DFT results

monoclinic Nb3Al8 intermetallic in C2/m | PBEsol | calculated band gap 0.0 eV
trigonal Li2BaSrBi2 intermetallic in P-3m1 | HSE06 | calculated band gap 1.0 eV
monoclinic copper metagermanate (CuGeO3) in P2_1/c, (010)-oriented surface, 6.8 Å film | HSE06 | calculated band gap 3.3 eV [experiment: bulk CuGeO3 (orthorhombic chain germanate, Pmma): band gap = 3.5 eV (optical absorption)]
monoclinic MgZn3Ag2F10 (magnesium zinc silver fluoride) in Cm | mBJ | calculated band gap 4.3 eV
tetragonal KLiS (potassium lithium sulfide) in P4/nmm, (100)-oriented surface, 8.5 Å film | HISS | calculated band gap 3.6 eV
PbHg3Se4 in Pmn21 | sX-LDA | calculated band gap 1.2 eV
Zr3NO in R-3 | PBEsol | calculated band gap 0.0 eV
cubic Hf3Co intermetallic in Pm-3n | r²SCAN | calculated band gap 0.0 eV